Q: What does DFT-r2SCAN give for C2 N2 Ti3 V1 (space group P4/mmm)?
A: The mass density is 5.390 g/cc, the avg. NN distance r<sub>NN</sub> is 2.111 angstrom, the unit cell dimension a is 4.221 angstrom, the c is 4.262 angstrom and the average V-site bond length (6 nearest neighbors) is 2.118 angstrom.

Task: estimate the DFT-HSE06 result for As1 O2 Y2 (space group I4/mmm).
Answer: cell volume per atom 18 Å³ per atom

Task: estimate the DFT-r2SCAN result for La4Ni3O8 (space group I4/mmm).
Answer: cell volume per atom 14 Å³ per atom
In experiments on it, the volume is 13.72 Å³/atom (diffraction).

Q: What does DFT-PBEsol give for Cd1 S2 Se1 Te1 Zn3 (space group Amm2)?
A: The bulk modulus B is 62 GPa.

Q: What does PET-OMAD-S+D3(BJ) (machine-learned potential) give for C1 O2 (space group R-3c) (remark: without LO-TO splitting)?
A: The top zone-centre optical mode is 2380 1/cm.
Measurements on C1 O2 (alpha-C1 O2 (cubic), Pa-3) find a highest zone-centre phonon of 2344 cm⁻¹ (film, 65 K, infrared transmission spectroscopy).

Task: estimate the HSE06+D3(BJ) result for Ga1 Na1 S1 Te1 (space group P-3m1) (with the lattice vectors of InGaSTe) (remark: without LO-TO splitting).
Answer: top zone-centre optical mode 273 1/cm

Q: What does r2SCAN+SOC give for Al3 B1 N2 P2 (space group P3m1)?
A: The cell volume per atom is 13 Å³ per atom.

Task: estimate the Stillinger-Weber (force field) result for cadmium zinc selenide (CdZn<sub>2</sub>Se<sub>3</sub>) (space group Imm2) (2 GPa).
Answer: cell volume per atom 24 Å³ per atom

Q: What does DFT-HSE06 give for Mg2CdZn2O5 (space group I-4m2)?
A: The theoretical minimum direct energy gap is 2.751 eV, the directionally averaged hole effective mass (harmonic mean) is 0.996 m_e, the polycrystalline shear modulus in the Voigt-Reuss-Hill approximation is 40.73 GPa, the isotropic Young's modulus in the Voigt–Reuss–Hill (VRH) scheme is 110.5 GPa, the elastic stiffness constant C<sub>11</sub> is 205.6 GPa and the elastic stiffness constant C<sub>12</sub> is 65.15 GPa.

Task: estimate the TASK result for BeLi2SiTe4 (space group I-4).
Answer: directionally averaged hole effective mass (harmonic mean) 0.430 m_e

Q: What does DFT-PBEsol give for ordered In<sub>0.5</sub>Ga<sub>0.5</sub>As (space group Cm) (+1.5% equibiaxial strain in (001), other strain components zero)?
A: The theoretical E<sub>gap</sub> is 0.0 eV.
Measurements on In0.5Ga0.5As (alloy, F-43m) find a band gap of 0.72 eV (polycrystal, 300 K, direct, n = 5e16 to 2.5e18 cm-3, photoconductivity).

Q: What does MACE-MPA-0 (machine-learned potential) give for ScPd4InGa2 (space group P4/mmm)?
A: The ΔH<sub>f</sub> is -0.7 eV atom⁻¹.